| Crystal | Symmetry | Theory | Result | experiment |
|---|---|---|---|---|
| CdZn3O4 | Pmn21 | HSE06 | calculated direct band gap 1.99 eV; calculated energy gap including spin-orbit interaction 1.98 eV | CdZn3O4 (alloy, P63mc): band gap = 2.46 eV (film, near-band-edge luminescence) |
| Sb2TeSe2 | Pnma, no. 62 | HSE06+D3 | calculated direct band gap 0.98 eV; calculated energy gap including spin-orbit interaction 0.83 eV; mass per unit volume 6.45 g/cc; energy relative to competing phases 22 meV atom⁻¹ | - |